{"formula": "Al2Co3W", "sg": "P4/mmm", "xc": "r2SCAN+rVV10", "calculated electronic band gap [eV]": 0.00}
{"formula": "Rb2KTlI4", "sg": "P2/m", "xc": "HSE06", "calculated electronic band gap [eV]": 4.27}
{"formula": "AsNi5Si", "sg": "P4/mmm", "case": "+0.5% uniaxial deformation along [001]", "xc": "SCAN+rVV10", "calculated electronic band gap [eV]": 0.00}
{"formula": "Sr2MnSnO6", "sg": "I4/m", "case": "-2.4% biaxial strain in the (001) plane", "xc": "DD-r2SCANH", "calculated electronic band gap [eV]": 2.71}
{"formula": "C2MnN2S2", "sg": "P-1", "xc": "rVV10+SOC", "calculated electronic band gap [eV]": 0.83, "measured": "C2MnN2S2 (C2/m): band gap = 4.2 eV (powder, diffuse reflectance)"}
{"formula": "Ba4BrHN2", "sg": "R-3m", "case": "(0001) in-plane biaxial strain of +1.5%, no out-of-plane cell relaxation", "xc": "HSE06", "calculated electronic band gap [eV]": 2.03}
{"formula": "AgCu2S4Si", "sg": "I-42m", "xc": "LDA", "calculated electronic band gap [eV]": 0.00}
{"formula": "GeS2", "sg": "P4_2/nmc", "case": "+2.4% shear deformation between [100] and [001]", "xc": "HSE06+D3(BJ)", "calculated electronic band gap [eV]": 2.37, "measured": "unstrained GeS2 (phase not stated): band gap = 3.4 eV"}
{"formula": "ordered Sn0.125Ge0.125Si0.75", "sg": "Pmm2", "case": "under 1 GPa pressure", "xc": "ωB97X", "calculated electronic band gap [eV]": 5.13}
{"formula": "Ca2CdZnO4", "sg": "I-42m", "xc": "HSE06", "calculated electronic band gap [eV]": 3.00}
{"formula": "O5Sb2", "sg": "Fdd2", "case": "-2% biaxial strain parallel to (001)", "xc": "r2SCAN+D3(BJ)-ATM", "calculated electronic band gap [eV]": 1.91, "measured": "O5Sb2 (phase not stated): band gap = 3.0 eV (anodic passive film on the metal)"}
{"formula": "O6RuSr2Ti", "sg": "I4/m", "case": "under 20 GPa pressure", "xc": "LDA", "calculated electronic band gap [eV]": 0.00}
{"formula": "InNV2", "sg": "P6_3/mmc", "case": "with the lattice vectors of Ti2InN", "xc": "HSE06", "calculated electronic band gap [eV]": 0.00}
{"formula": "AgAl3PtRu", "sg": "Amm2", "xc": "BEEF-vdW", "calculated electronic band gap [eV]": 0.00}
{"formula": "Cd4Hg2S3Se3", "sg": "Cm", "xc": "r2SCAN", "calculated electronic band gap [eV]": 0.63}
{"formula": "As3CuPb2", "sg": "Cc", "case": "(010) in-plane biaxial strain of +3%, no out-of-plane cell relaxation", "xc": "HSE06", "calculated electronic band gap [eV]": 0.00}
{"formula": "LiRbSbTl", "sg": "R3m", "xc": "HSE12", "calculated electronic band gap [eV]": 0.84}
{"formula": "B2 RuV", "sg": "Pm-3m", "xc": "rev-vdW-DF2", "calculated electronic band gap [eV]": 0.00, "measured": "band gap = 0 eV (CsCl type, a metal, no gap)"}
{"formula": "Hg3ZnSeTe3", "sg": "Pm", "xc": "r2SCAN", "calculated electronic band gap [eV]": 0.00}
{"formula": "GaIn2Na3O6", "sg": "P-31m", "case": "+2% uniaxial deformation along [0001]", "xc": "evGW0@r2SCAN", "calculated electronic band gap [eV]": 4.09}
{"formula": "NO2", "sg": "P-1", "case": "under 2 GPa pressure", "xc": "sX-LDA", "calculated electronic band gap [eV]": 3.93}
{"formula": "Al5P3Sb2", "sg": "R3m", "xc": "r2SCAN", "calculated electronic band gap [eV]": 0.68}
{"formula": "AgFO4SZn", "sg": "C2/c", "xc": "GW (G0W0@r2SCAN)", "calculated electronic band gap [eV]": 5.43}
{"formula": "ordered Mg0.5Zn0.5Te", "sg": "P-4m2", "case": "+2.4% uniaxial deformation along [001]", "xc": "HSE06", "calculated electronic band gap [eV]": 2.45}
{"formula": "AgAu2In2Sn", "sg": "P-4m2", "xc": "rMS-RPBEl", "calculated electronic band gap [eV]": 0.00}
{"formula": "ordered Pt3Te1.5Se0.5", "sg": "R3", "xc": "MS1", "calculated electronic band gap [eV]": 0.00}
{"formula": "BaO6SeSn", "sg": "P312", "xc": "r2SCANh", "calculated electronic band gap [eV]": 3.89}
{"formula": "Si2Sn", "sg": "C2/m", "case": "with the lattice vectors of GeSi2", "xc": "r2SCAN", "remark": "doubtful: the gap is so narrow that the bands may be crossed or inverted", "calculated electronic band gap [eV]": 0.13}
{"formula": "AsCZr2", "sg": "R3m", "case": "with the lattice vectors of Ti2CAs", "xc": "HSE06", "calculated electronic band gap [eV]": 0.00}
{"formula": "Cs2ZnMgI2Br4", "sg": "I4/mmm", "xc": "r2SCAN", "calculated electronic band gap [eV]": 1.84}
{"formula": "InGa5Sb6", "sg": "P3m1", "case": "-3% biaxial strain in the (10-10) plane, other dimensions held", "xc": "PBEsol", "calculated electronic band gap [eV]": 0.00}
{"formula": "ZrAu2Ga", "sg": "Fm-3m", "case": "on the lattice of ZrCu2Ga", "xc": "HISS+SOC", "calculated electronic band gap [eV]": 0.00}